| formula | symmetry | case | theory | remark | result | measured |
|---|---|---|---|---|---|---|
| orthorhombic C₇Br₉N | Fdd2, no. 43 | - | MS1 | doubtful: it includes the strain energy of another functional's geometry | E_f 0.19 eV/atom | - |
| chalcopyrite AgGaS2 | I-42d | -0.8% biaxial strain in the (110) plane | r²SCAN | - | volume 21.3 A^3/atom | unstrained AgGaS2 (I-42d): volume = 21.15 Å³/atom (diffraction) |